Simulation summary

DFT-PBE run on AlGa5P6 (space group Pm) finished: computed band gap = 1.60 eV
optB88-vdW run on GaTe (space group R3m), sheet, 1L finished: computed band gap = 1.33 eV; vs expt.: GaTe (C2/m): band gap 1.67 eV (nanostructure, 4 layers, room-temperature photoluminescence peak)
HSE06@PBE run on wurtzite CdS (space group P63mc), (11-20) facet, 4.1 Å thick finished: computed band gap = 3.29 eV; vs expt.: bulk CdS (wurtzite, P63mc): band gap 2.45 eV
DFT-PBEsol run on CuAu3, (111) film, around 9 angstroms thick, outermost gold swapped out for magnesium finished: computed band gap = 0.00 eV